PBE+D2 predicts that rhombohedral MoSTe [R3m, rhombohedral] has a volume of 21 Å³ per atom.
PBEsol+D3 gives In3GaPSb3 [Pmm2] a volume of 31 Å³ per atom.
PET-OMat-S (machine-learned potential) predicts that rhombohedral MnFeC2O6 [R-3, rhombohedral] ((0001) in-plane biaxial strain of +3%) has a volume of 11 Å³ per atom.
DFT-LDA predicts that orthorhombic MoCo2B4 [Immm, orthorhombic] (under uniaxial strain of -3% in the [001] direction) has a volume of 8 Å³ per atom. Experiment gives unstrained MoCo2B4 (Immm) a volume of 8.34 Å³/atom (diffraction).
DFT (PBEsol) predicts that orthorhombic AlSb [Cmcm, orthorhombic] has a volume of 23 Å³ per atom. As measured, AlSb (F-43m) has a volume of 28.86 Å³/atom (diffraction).
PET-MAD-S 1.6 (machine-learned potential) gives orthorhombic NiGe [Pnma, orthorhombic] (under uniaxial strain of -0.8% in the [100] direction) a volume of 13 Å³ per atom. Experiment gives unstrained NiGe (Pnma) a volume of 13.40 Å³/atom (diffraction).
DFT (PBE) gives monoclinic ZnIn4SiN6 [Cm, monoclinic] a volume of 14 Å³ per atom.
MACE-MPA-0 (machine-learned potential) predicts that rhombohedral CoPd [R-3m, rhombohedral] (under uniaxial strain of -1.5% in the [0001] direction) has a volume of 13 Å³ per atom.
PBE+U gives monoclinic RbK2Cr8O17 [Cm, monoclinic] a volume of 13 Å³ per atom.
PET-MAD-S 1.6 (machine-learned potential) gives cubic SrZrO3 [Pm-3m] a volume of 14 Å³ per atom. When SrZrO3 (Pnma) is measured, the volume is 13.79 Å³/atom (diffraction).
GFN1-xTB (tight binding) gives Ag8S [Immm] (started as Immm) a volume of 20 Å³ per atom.
DFT (PBE) predicts that tetragonal HfVO4 [P-4m2, tetragonal] has a volume of 10 Å³ per atom.
DFT (PBEsol) gives CsCl-type AuCd a volume of 18 Å³ per atom. Experiment gives it a volume of 18.30 Å³/atom (diffraction).
DFT (PBEsol) predicts that monoclinic TaVMoO8 [Cm, monoclinic] has a volume of 13 Å³ per atom.
SevenNet-0 (machine-learned potential) predicts that trigonal Ru2RhPt [P3m1, trigonal] (under uniaxial strain of -3.6% in the [1-100] direction) has a volume of 14 Å³ per atom.
DFT (PBE) gives orthorhombic ScNbO4 [Pmn21, orthorhombic] a volume of 12 Å³ per atom.